DFT results

Calculations on D019 Ni3Sn (-1.2% strain applied along the [1-100] axis) with MACE-MPA-0 (machine-learned potential) yield a lowest optical phonon at the zone centre (negative if imaginary) of 94.24 cm⁻¹.
Calculations on KZrF5 in Immm, orthorhombic (-1.5% biaxial strain parallel to (001)) with r2SCAN+SOC yield a theoretical band gap of 6.79 eV.
Calculations on ZrNbWAl9 in Fmm2, orthorhombic with DFT (PBEsol) yield a bulk modulus of 132 GPa.
Calculations on SnSe2O6 in P21/c (+2.4% biaxial strain in the (100) plane, other dimensions held) with DFT (r2SCAN) yield a lowest optical phonon at the zone centre (negative if imaginary) of 37.45 cm⁻¹.
With HISS, we obtain for Zn6TiO8 in Fm-3m (-0.75% uniaxial strain along [111]) a theoretical band gap of 4.35 eV.
Calculations on Lu3GaAlN5 in I4mm, tetragonal with DFT (r2SCAN) yield a volume of 11.9 Å³/atom.
Calculations on KInSe2 in I-4m2, tetragonal (constrained to the KInS2 lattice) with rev-vdW-DF2 yield a theoretical band gap of 1.04 eV. Measurements on KInSe2 (C2/c) find an optical gap of 2.71 eV (at an unstated temperature, from a Tauc plot of absorption, on a film).
With hybrid DFT (HSE06), we obtain for LaIrPt in Imma, orthorhombic a theoretical band gap of 0.00 eV.
With DFT (r2SCAN), we obtain for Pb2Sn2Se2TeS in Cm, monoclinic (remark: doubtful) a mean electron mass of 0.14 m_e.
With PBEsol+U, we obtain for delafossite LaCuO2 in R-3m, rhombohedral a theoretical smallest direct gap of 3.106 eV.
With hybrid DFT (HSE06), we obtain for RbIO3 in R3m (remark: doubtful: two programs disagree under PBEsol) a theoretical smallest direct gap of 4.256 eV. In experiments on it, the band gap is 4.0 eV (powder).
Calculations on ZrTe2Cl2 in C2/m, monoclinic with r2SCAN+D3(BJ) yield a volume of 27.9 Å³/atom.